DFT results

We ran r2SCAN+D3(BJ) on the (110) surface of V2MoSi (Ama2) (9.6 Å film) (remark: doubtful: it includes the strain energy of another functional's geometry) and found that its γ_surf is 3.41 J m-2.

When Ni on the Ge site in Mn₂Ge (manganese germanide) (P6₃/mmc) (1 in 12) is calculated with r2SCAN, the average DOS within approximately ±0.4 eV of the Fermi level is 0.601 states/eV per atom, the spin polarization P close to the Fermi level is -34.13 %, the net spin magnetization integrated over the cell is 82.17 μB and the highest spin moment of any atom is 3.666 μB.

When Sr₃MnN₃ (strontium manganese nitride) (P6₃/m) is calculated with r2SCAN, the cell length a is 7.631 Å and the length of lattice vector c is 5.279 Å. When Sr3MnN3 (P63/m) is measured, a = 7.642 Å.

We ran r2SCAN on Cu on the Ir site in Mn₂IrCo₂PtAl₂ (P4̄m2) (1 in 4) and found that its average DOS within approximately ±0.4 eV of the Fermi level is 0.312 states/eV per atom, its spin polarization P close to the Fermi level is 51.48 %, its net spin magnetization integrated over the cell is 38.13 μB and its highest spin moment of any atom is 3.525 μB.

We ran r2SCAN on the (112̄0) surface plane of MgBeSe₂ (magnesium beryllium selenide) (P3m1) (5.8 Å film) and found that its mean NN distance is 2.268 Å, its geometric slab thickness excluding atomic radii is 4.407 Å and its shortest interatomic distance is 2.145 Å.

When a neutral Si vacancy (8-fold site) in Zr5Si4 (P63/mcm) (36-atom cell) is calculated with LDA, the average DOS within approximately ±0.4 eV of the Fermi level is 0.562 states/eV per atom.

When Ni₈Sb (nickel antimonide) (I4/mmm) is calculated with r2SCAN, the formation energy from the elements is 0.00 eV per atom.

We ran r2SCAN on Si on the B site (site 3 of 3) in AlB₆N₇ (C2) (1 in 24) and found that its computed widest band gap in the vicinity of the Fermi level is 4.209 eV and its computed gap between the highest occupied and lowest unoccupied levels is 0.000 eV.

When HfRu₂Ge (hafnium ruthenium germanide) (Fm3̄m) is calculated with MS1 (remark: doubtful: it includes the strain energy of another functional's geometry), the formation energy from the elements is -0.76 eV per atom.

We ran rVV10 on InSbSSe₂ (P3m1) and found that its bulk modulus B is 38 GPa.

We ran HSE12s on the (100) surface plane of Sc₂CuGa₂ intermetallic (P4/mbm) (9.7 Å film) and found that its E_vac − EF is 3.29 eV.

We ran SOGGA on BaSr₃Bi₂S (barium strontium bismuth sulfide) (I4mm) and found that its formation energy from the elements is -1.21 eV per atom.

We ran HSE06 on a neutral Ge interstitial in Ag2FeGeSe4 (Pmn21) (32-atom cell) (remark: doubtful) and found that its net spin magnetization integrated over the cell is 0.491 μB and its highest spin moment of any atom is 3.425 μB.

When the (100) surface plane of silver antimony sulfide (AgSbS₂) (P4mm) (8.2 Å film) is calculated with PBEsol, the E_vac − E_CBM is 4.55 eV.

We ran HISS on the (10-10) surface of Sc3Pt2Sn3 (P-62m) (6.4 Å film) (remark: doubtful: it includes the strain energy of another functional's geometry) and found that its γ_surf is 1.53 J m-2.

We ran LDA on Y₄SiPTeSe (P2/m) and found that its average DOS within approximately ±0.4 eV of the Fermi level is 0.282 states/eV per atom.

We ran vdW-DF-cx on Na on the Fe site in alpha-iron disilicide (5.56% Na) and found that its average DOS within approximately ±0.4 eV of the Fermi level is 0.424 states/eV per atom.

We ran LDA on LiNa₂F₄ (lithium sodium fluoride) (Fd3̄m) and found that its average DOS within approximately ±0.4 eV of the Fermi level is 1.689 states/eV per atom.

When In substituting for Si in Sc6SiS5 (C2/m) (1 in 4) is calculated with LDA (remark: doubtful: it includes the strain energy of another functional's geometry), the substitutional energy is 1.72 eV.

When Nb on the Cr site in VMo₂CrO₆ (vanadium molybdenum chromium oxide) (R3) (1 in 4) is calculated with mBEEF (remark: doubtful: it includes the strain energy of another functional's geometry), the substitutional energy is -0.64 eV.

We ran WC on a neutral vacancy on the O sublattice (site 1 of 2) in Sr₂Ti₂O₅ (strontium titanium oxide) (P4/mmm) (36-atom cell) and found that its average DOS within approximately ±0.4 eV of the Fermi level is 0.370 states/eV per atom.

We ran r2SCAN on ordered LiAl₀.₅Ga₀.₅Se₂ (Pc) and found that its average electron effective mass is 0.33 m₀.

When the (100) surface plane of Ti₂NbZn intermetallic (I4/mmm) (5.9 Å film) is calculated with r2SCAN+SOC, the E_vac − EF is 3.91 eV.

We ran optPBE-vdW on a neutral vacancy on the In sublattice (next to 4 P) in In₂Ga₄P₅Sb (Cm) (36-atom cell) (remark: doubtful) and found that its net spin magnetization integrated over the cell is 0.449 μB and its highest spin moment of any atom is 0.048 μB.

When Ti₅Re₂Mo intermetallic (Pmm2) is calculated with PBEsol, the volume per atom is 15.5 Å³/atom.

When an AcOH(101̄0) slab (R3̄m) (4.8 Å film) is calculated with PBEsol, the γ_surf is 1.10 J m-2.

When neutral interstitial Sr in Sr₆Mg₂N (strontium magnesium nitride) (Fm3̄m) (36-atom cell, from the pure elements) is calculated with OFR2 (remark: doubtful: it includes the strain energy of another functional's geometry), the formation enthalpy is 2.02 eV.

When Al on the Zn site in ordered Mg₀.₅Zn₀.₅Sc (P4mm) (1 in 8) is calculated with r2SCAN, the average DOS within approximately ±0.4 eV of the Fermi level is 0.866 states/eV per atom.

When ordered Sn₀.₃₁₂₅Ge₀.₃₇₅Si₀.₃₁₂₅ (P1) is calculated with HSE06, the computed widest band gap in the vicinity of the Fermi level is 0.337 eV and the computed gap between the highest occupied and lowest unoccupied levels is 0.337 eV.

We ran HSE12 on the (001) surface of LiCaSb (Pnma) (8.2 Å film) and found that its ionisation energy is 3.22 eV.

We ran mBEEF on La₂Cu₂Ga intermetallic (C2/m) and found that its average DOS within approximately ±0.4 eV of the Fermi level is 0.819 states/eV per atom.

We ran HSEsol on the (100) surface plane of MnNi₄Ge (manganese nickel germanide) (C2/m) (11.2 Å film) (remark: doubtful) and found that its E_vac − EF is 4.02 eV.